Computed values

| Crystal | Symmetry | System | Theory | Volume [Å³/atom] | measured |
|---|---|---|---|---|---|
| MoSi | P4/nmm | - | r2SCAN-L | 14.1 | - |
| SrBa3 | Fm-3m | - | WC | 52.5 | - |
| Ag4S3O3 | P1 | -2% biaxial strain in the (100) plane | GGA-PBEsol | 16.1 | - |
| SbGa3Se4Te2 | Cm | - | HSE06 hybrid DFT | 30.4 | - |
| CoNi3 | C2/m | - | r2SCAN meta-GGA | 10.5 | - |
| 3R-WSe2 | R3m | +1% biaxial strain in the (0001) plane | vdW-DF2 | 23.8 | unstrained WSe2 (P63/mmc): volume 20.26 Å³/atom (diffraction) |
| InBAl6N8 | P3m1 | - | r2SCAN+SOC | 10.5 | - |
| Hg3MgS2Se2 | R3m | - | HSEsol | 20.8 | - |
| In4Sb3P | Cm | - | GGA-PBEsol | 32.1 | - |
| SnCoLa3 | Pm-3m | -0.8% biaxial strain in the (111) plane | GGA-PBEsol | 28.0 | - |
| Zr4Fe4AlGa | C2/m | - | WC | 15.7 | - |
| HgZn3STe3 | R3m | - | GGA-PBEsol | 27.2 | - |
| CuMoNbZr | F-43m | - | r2SCAN meta-GGA | 16.9 | - |
| Cu2Sb-type MnAlGe | P4/nmm | at 20 GPa | GGA-PBEsol | 12.8 | MnAlGe (P4/nmm) at ambient pressure: volume 15.15 Å³/atom (diffraction) |
| Ru3Nb2Ca | P4/mmm | - | PET-OMat-S (machine-learned potential) | 17.6 | - |
| GeSi3O8 | Pmmm | - | DFT-LDA | 8.1 | - |